Computed values

formula  space group  case  method  remark  result  expt.
AlIn$_2$  Fddd, No. 70  (010) slab, 7.2 Å film  r²SCAN  -  average nearest-neighbour interatomic distance 2.912 Å; slab thickness d between the centres of the outermost atoms 5.592 Å; minimum nearest-neighbour distance 2.744 Å  -
tin disulfide  R$\bar{3}$m, No. 166  ultrathin sheet, 1 layer  r²SCAN+D3(BJ)  -  ionisation energy 7.1 eV  SnS2 (P-3m1): ionisation energy 6.44 eV (single crystal, 300 K, slight surface contamination, possible band bending, XPS)
Hf3TiCr2Si4  Amm2  -  GGA-PBEsol  -  density of states N(E) averaged over approximately E$_F$ ± 0.4 eV 0.567 states/eV per atom; highest Gamma-point phonon wavenumber of the calculated cell 484.6 cm⁻¹  -
SnZrS$_4$  P2$_1$/m, No. 11  ultrathin sheet, 1 layer  rVV10  -  theoretical lowest direct bandgap 1.610 eV  -
Al$_2$Mg$_2$Se$_3$Te$_2$  P$\bar{3}$m1, No. 164  -  r²SCAN+D4  -  mean atomic volume 26 Å^3/atom  -
W$_2$GeSi$_3$  P2$_1$/m, No. 11  (001) slab, 7.9 Å film  HSE  -  WF 4.8 eV  -
copper germanium selenide  Cmc2$_1$, No. 36  (100) slab, 11.7 Å film  SevenNet-0 (machine-learned potential)  -  γ$_{surf}$ 0.2 J m-2  -
Ag$_6$SrF$_8$  R$\bar{3}$, No. 148  neutral F-site vacancy (7-fold site), 30-atom cell, from the pure elements  GGA-PBEsol  -  formation enthalpy 2.3 eV  -
La$_3$GeS$_2$  P$\bar{3}$m1, No. 164  (11$\bar{2}$0) slab, 4.2 Å film  r²SCAN  doubtful  density of states N(E) averaged over approximately E$_F$ ± 0.2 eV 0.468 states/eV per atom  -
Ba2PtAs2  C2/m  (010) surface, 4.3 Å film  r²SCAN  -  γ$_{surf}$ 0.6 J m-2  -
Be2SnSiP4  I-4  -  LDA  -  theoretical electronic band gap 0.8 eV  -
Ta$_3$Sr$_2$NaO$_9$  P$\bar{3}$m1, No. 164  neutral O-site vacancy (5-fold site), 30-atom cell  BLYP  -  density of states N(E) averaged over approximately E$_F$ ± 0.4 eV 0.271 states/eV per atom  -
KLiCu2Cl4  I222  -  GGA-PBEsol  -  mean atomic volume 23 Å^3/atom  -
Zn$_3$Si$_3$WO$_{12}$  R3, No. 146  Si-site Ga, 1 in 6  HSE  -  theoretical largest energy gap near the Fermi level 2.872 eV; theoretical highest occupied to lowest unoccupied eigenvalue gap 2.872 eV; net spin magnetisation per cell 1 μ_B; largest atomic spin magnetic moment 0.612 μ_B  -
BiHf$_4$Sc$_4$As$_3$  I4mm, No. 107  -  r²SCAN  -  E$_{form}$ -0.8 eV per atom  -
Co$_2$YGe$_2$  P4/nmm, No. 129  -  HSE  -  density of states N(E) averaged over approximately E$_F$ ± 0.2 eV 0.547 states/eV per atom  -
Ir$_6$CrTi  P$\bar{6}$m2, No. 187  -  r²SCAN  -  length of lattice vector a 5.434 Å; cell parameter along the c axis 4.342 Å  -
HfCuTlS$_3$  Cmcm, No. 63  Hf-site Bi, 1 in 6  HSE  -  theoretical largest energy gap near the Fermi level 1.852 eV; theoretical highest occupied to lowest unoccupied eigenvalue gap 0.000 eV  -
Pd$_3$Mg$_2$Si  R$\bar{3}$m, No. 166  Si-site Bi, 1 in 4  SCAN+rVV10  -  density of states N(E) averaged over approximately E$_F$ ± 0.4 eV 0.276 states/eV per atom  -
Cu3NiTe2Se2  Cmm2  -  r²SCAN  -  D$_{calc}$ 6.215 g/cm3; average nearest-neighbour interatomic distance 2.400 Å; length of lattice vector a 7.812 Å; cell length b 8.045 Å; cell parameter along the c axis 5.632 Å; mean nearest-neighbour (NN) distance of tellurium for a coordination number of 4 2.545 Å  -
Bi$_2$CaO$_4$  C2/m, No. 12  (001) slab, 18.3 Å film  SevenNet-l3i5+D3(BJ) (machine-learned potential)  -  γ$_{surf}$ 0.4 J m-2  -
SnGeS2Se2  P21/m  sheet, 2 layers  rVV10  -  ionisation energy 6.0 eV  -
rhombohedral TmC₃O₆H₃  R3m, No. 160  S atom occupying an O lattice site (S_O) (3-fold site), x_S = 16.7%  r²SCAN  -  density of states N(E) averaged over approximately E$_F$ ± 0.4 eV 0.140 states/eV per atom; spin polarisation near the Fermi level -55.17 %; net spin magnetisation per cell 2 μ_B; largest atomic spin magnetic moment 1.887 μ_B  -
AgNa$_3$Te$_4$O$_{14}$  C2/m, No. 12  -  r²SCAN  -  mean nearest-neighbour (NN) distance of silver for a coordination number of 2 2.491 Å; mean nearest-neighbour (NN) distance of sodium for a coordination number of 2 2.347 Å  -
SnMoS2Se2  P1  P substituting for S (site 1 of 4), 1 in 12  r²SCAN+rVV10  -  substitutional energy 0.6 eV  -
RuMo$_3$N$_4$  P$\bar{6}$m2, No. 187  -  r²SCAN  -  K$_0$ 353 GPa  -
LaCrO3  R-3c  Pb substituting for La, 1 in 8  r²SCAN  -  theoretical largest energy gap near the Fermi level 2.267 eV; theoretical highest occupied to lowest unoccupied eigenvalue gap 0.000 eV  undoped LaCrO3 (orthorhombic, Pnma): optical gap 3.4 eV (optical measurement)
PtYP  P$\bar{6}$m2, No. 187  -  WC  doubtful: it includes the strain energy of another functional's geometry  E$_{form}$ -1.4 eV per atom  -
ZnCd$_2$S$_2$Se  Cm, No. 8  neutral Se-site vacancy (site 1 of 2), 24-atom cell  GW (G0W0@r²SCAN)  -  theoretical largest energy gap near the Fermi level 1.968 eV; theoretical highest occupied to lowest unoccupied eigenvalue gap 1.968 eV  -
Mg$_4$SrBa  F$\bar{4}$3m, No. 216  neutral Ba-site vacancy, 24-atom cell, from the pure elements  r²SCAN  doubtful  formation enthalpy 1.8 eV  -
In$_5$N$_2$P$_3$  Cm, No. 8  (010) slab, 3.9 Å film  HISS  -  theoretical lowest direct bandgap 2.855 eV  -
molybdenum ditelluride  P$\bar{6}$m2, No. 187  -  HSE  -  theoretical lowest direct bandgap 1.476 eV; harmonic average of the effective mass of holes over crystal directions 0.762 m_0  MoTe2 (P63/mmc): smallest direct gap 1.06 eV (roughly, as the A exciton's energy, at an unstated temperature, by spectroscopic ellipsometry, on exfoliated multilayer flakes)